Calculated properties

Experiment gives PtSi (Pnma) a = 5.93 Å (oP8, on the paper's own axes).
Task: estimate the HSEsol result for orthorhombic platinum monosilicide [No. 62].
Answer: lattice constant a 5.585 Å, lattice constant b 3.549 Å and lattice constant c 5.917 Å

Q: What does HSEsol give for Ba2B10O17 [P-1] (remark: it relaxed far from the starting structure)?
A: The lattice constant a is 6.693 Å, the lattice constant b is 9.883 Å, the lattice constant c is 10.090 Å, the cell angle α is 75.67 degrees, the cell angle β is 82.60 degrees and the cell angle γ is 72.69 degrees.

Experimentally, CaTiO3 (Pm-3m) has a = 3.81 Å (E2_1 (perovskite type)).
Task: estimate the r2SCAN+D3 result for cubic perovskite calcium titanium trioxide.
Answer: lattice constant a 3.840 Å

Q: What does OFR2 give for TlAsS2 [P21/c]?
A: The lattice constant a is 6.086 Å, the lattice constant b is 11.341 Å, the lattice constant c is 12.290 Å and the cell angle β is 104.69 degrees.

As measured, Co3Lu (R-3m) has a = 4.955, c = 24.101 Å (PuNi3 type, X-ray diffraction).
Task: estimate the DFT (r2SCAN) result for Co3Lu [No. 166].
Answer: lattice constant a 4.985 Å and lattice constant c 23.651 Å

Measurements on Cs2SnBr6 (Fm-3m) find a = 10.79 Å (J1_1 (K2PtCl6 type), diffraction).
Task: estimate the hybrid DFT (HSE06) result for vacancy-ordered double perovskite cesium hexabromostannate(IV).
Answer: lattice constant a 11.197 Å

In the lab, Ag2Mo2O7 (P-1) shows a = 6.095, b = 7.501, c = 7.681 Å (single crystal, single-crystal XRD, on the paper's own axes).
Task: estimate the r2SCAN+D3 result for triclinic disilver dimolybdate.
Answer: lattice constant a 6.069 Å, lattice constant b 7.451 Å, lattice constant c 7.633 Å, cell angle α 111.57 degrees, cell angle β 92.32 degrees and cell angle γ 113.83 degrees

As measured, AgAlSe2 (I-42d) has a = 5.968 Å.
Q: What does optB86b-vdW give for chalcopyrite silver aluminium diselenide?
A: The lattice constant a is 5.995 Å and the lattice constant c is 10.987 Å.